First-principles data

Formula  Symmetry  Case  Method  Theoretical lowest direct bandgap [eV]  measured
thortveitite-type indium disilicate  -  at 6 gigapascals  LDA  2.966  -
orthorhombic SnPbO3  Amm2, orthorhombic  -2.4% equibiaxial strain in (001)  AM05  1.716  unstrained SnPbO3 (Fd-3m): band gap 2.8 eV (powder, UV-vis diffuse reflectance)
InBN2  P3m1  -  GW (G0W0@PBE)  1.397  -
spinel tin nitride  Fd-3m, cubic  -  PBE+D3  0.608  band gap 1.6 eV (γ, spinel, direct, approximate)